First-principles data

At the G0W0 with spin-orbit coupling level, Ag3Hg2In3Te8 (silver mercury indium telluride) (#81) shows a theoretical bandgap of 0.3 eV.
At the r²SCAN+rVV10 level, the (11-23) surface of La3ScO6 (R-3) shows a surface energy per unit area of 1.1 J/m^2.
At the r²SCAN+rVV10 level, Sc2Te (scandium telluride) (#62) shows a bandwidth of hyperbolic dispersion of 0.00 eV, a C*ab of 8, a L* value of 69, an a* value of 2, a yellowness (b*) of 8 and a minimum principal-axis plasma energy ħω_p,min of 1.09 eV.
At the r²SCAN level, AgMg2InSe4 (Pmn21) (temperature: 300) shows a lattice thermal conductivity along the most conductive direction at 300 K (BTE, r2SCAN) of 2.19 W/(m·K), a Tr(κL)/3 of the isotopically pure material at 300 K (BTE, r2SCAN functional) of 2.01 W/(m·K), a four-phonon contribution to the total scattering rate of heat-carrying phonons at 300 K (BTE, r2SCAN) of 22.5 %, a Λ50 at 300 K (phonon BTE, r2SCAN) of 76.0 nm, a r2SCAN phonon thermal conductivity in the a direction at 300 K from Boltzmann transport theory of 2.01 W/(m·K) and a b-axis lattice thermal conductivity at 300 K from the Boltzmann transport equation with r2SCAN of 1.75 W/(m·K).
According to r²SCAN+rVV10, zinc-blende strontium selenide has a V/N of 41 Å³/atom. Measurements on SrSe (Fm-3m) find a volume of 30.23 Å³/atom (diffraction).
According to r²SCAN+rVV10, CsHg2I5 (P21/m) has an E_f of -0.7 eV per atom.
At the Boltzmann equation in PBEsol level, bismuth oxysulfide (#58) (temperature: 300) shows a mean κL at 300 K (BTE, PBEsol) of 2.26 W/(m·K), a PBEsol Boltzmann-transport lattice thermal conductivity κl along the lowest-κ direction at 300 K of 1.52 W/(m·K), a PBEsol-BTE phonon thermal conductivity anisotropy factor (maximum/minimum) at T = 300 K of 1.74, a PBEsol-BTE average phonon linewidth normalized by frequency at 300 K of 6.23 % and a fraction of lattice thermal conductivity due to wave-like tunneling at 300 K from the Boltzmann transport equation with PBEsol of 13.02 %.
According to HSE06, Ag2MgGeO4 (Pmn21) has a theoretical Eg (direct) of 2.24 eV.